First-principles data

barium molybdenum oxide (Ba3MoO6) (C2/m, monoclinic), biaxial ε∥ = -0.75%, (001) plane by HISS+SOC => calculated band gap 4.03 eV
Be2Zn3SSe4 (R3m) by r²SCAN0 => calculated band gap 4.11 eV
scandium nickel arsenide (Sc2NiAs) (Amm2, orthorhombic), biaxial ε∥ = -1%, (001) plane by r²SCAN+rVV10 => calculated band gap 0.00 eV
intermetallic Ta3VMo2 (P4/mmm, tetragonal) by SCAN => calculated band gap 0.00 eV
barium gold arsenide (BaAuAs) (P-6m2, hexagonal) by HSE12 => calculated band gap 0.00 eV
intermetallic BaCa4Zn (P4/mmm, tetragonal) by HSE12s => calculated band gap 0.00 eV
cadmium tin sulfide (Cd4SnS5) (I4/mmm, tetragonal) by HISS => calculated band gap 0.00 eV
GeN3Sr3 (R-3, rhombohedral), in the unit cell of Ca3GeN3 by DFT (LDA) (remark: doubtful: the gap is so narrow that the bands may be crossed or inverted) => calculated band gap 0.14 eV
Br2FLa (P63/mmc, hexagonal), in the unit cell of LaFI2 by CAM-B3LYP => calculated band gap 8.39 eV
Al5AsN2PSb (Cm, monoclinic) by DFT (r2SCAN) (remark: doubtful: it relaxed to a cell whose proportions differ from the given one's by over 8%) => calculated band gap 0.00 eV
ordered Ta0.5Nb0.5Ge0.5Si1.5 (P4mm, tetragonal) by HSEsol => calculated band gap 0.00 eV
Cu2HgSe2SnTe2 (C2, monoclinic) by hybrid DFT (HSE06) (remark: doubtful) => calculated band gap 0.39 eV
intermetallic ScLaInSn (F-43m, cubic) by hybrid DFT (HSE06) => calculated band gap 0.00 eV
Be3CdS3Se (Pmm2, orthorhombic) by DFT (LDA) => calculated band gap 2.35 eV
ZnSiP2 (Cm) by DD-r²SCANH => calculated band gap 1.10 eV; vs measured: ZnSiP2 (chalcopyrite, I-42d): band gap = 2.07 eV
CMoNNb (R3m, rhombohedral) by hybrid DFT (HSE06) => calculated band gap 0.00 eV
Li3Sb (Fm-3m) by hybrid DFT (HSE06) => calculated band gap 1.21 eV; vs measured: band gap = 1.25 eV (β)
Cu2CdSiS4 (Pmn21), -1.5% uniaxial strain along [010] by evGW@r²SCAN (remark: doubtful: the differences between the cells may be largely numerical noise or rounding) => calculated band gap 2.07 eV; vs measured: unstrained Cu2CdSiS4 (Pmn21): optical gap = 2.52 eV (at an unstated temperature, by diffuse reflectance spectroscopy)
SnSi3 (Pmma), -3% uniaxial strain along [001] by DFT-PBEsol => calculated band gap 0.00 eV
As2BaBi (C2/m, monoclinic) by CAM-B3LYP => calculated band gap 3.01 eV
intermetallic MoPd6Al (P4/mmm, tetragonal) by HISS => calculated band gap 0.00 eV
tin arsenide (SnAs) (C2/m, monoclinic) by HISS => calculated band gap 0.71 eV
ScGeTe3 (P-31m) by HSE06+D3(BJ) => calculated band gap 0.77 eV
OP2S2 (Cmc21, orthorhombic) by rVV10 => calculated band gap 1.17 eV